DFT results

Sn2CaTe3 (P-3m1, trigonal); r²SCAN; electron effective mass 0.19 m_e
PtMgSi (F-43m, cubic); HSE06; bulk modulus 121 GPa
InAl2B2As5 (Cm, monoclinic); r²SCAN; electron effective mass 0.31 m_e
BaSBr (Immm, orthorhombic); PBEsol; ΔH_f -1.93 eV per atom
AlPSe4 (I-4, tetragonal); PBEsol (remark: doubtful); hole conductivity effective mass (directional harmonic mean) 0.693 m_e
InAl7N5AsP2 (Pm), +1% uniaxial strain along [010]; sX-LDA (remark: doubtful: the gap is so narrow that the bands may be crossed or inverted); calculated direct band gap 0.054 eV
SbSO (I4/mmm, tetragonal); SevenNet-0 (machine-learned potential); ΔH_f -0.69 eV per atom
AgCaI2Br (C2, monoclinic); r2SCAN+D3(BJ); ΔH_f -1.47 eV per atom
In2Te (R-3m, rhombohedral), 2 GPa; HSE06; mean atomic volume 29.2 Å^3/atom
CuSi (Immm, orthorhombic), 10 GPa; r²SCAN; maximum distance from Cu to its first-shell neighbors 2.663 Å; volume strain ε_V -6.687 %
γ-InSe (R3m, rhombohedral), uniaxially strained by -3% along [1-100]; HSE06+D3; calculated E_g 1.42 eV; vs measured: unstrained InSe (R3m): band gap 1.26 eV (300 K, Photoluminescence)
Cu2ZrGe2 (Fmmm, orthorhombic); PBEsol (remark: doubtful: it relaxed to a cell whose proportions differ from the given one's by over 8%); mean atomic volume 15.1 Å^3/atom
HfTiP (P4/nmm); LDA; mean density of states in a window of roughly ±0.4 eV centred on E_F 0.540 states/eV per atom
Pd2PtIn (P4/mmm, tetragonal); PBEsol; elastic stiffness c13 170.5 GPa; elastic stiffness c33 233.3 GPa; elastic stiffness c44 89.07 GPa; direction-averaged Drude plasma frequency 5.050 eV; in-plane Drude plasma frequency 4.779 eV; intraband plasma energy for polarisation parallel to the c axis 5.552 eV
Zn6S2Te3Se (Cm, monoclinic); r²SCAN (remark: without LO-TO splitting); highest Γ-point phonon frequency 303 cm^-1
Sn3Pt2Sc3 (P-62m, hexagonal); GAM; ΔH_f -0.72 eV per atom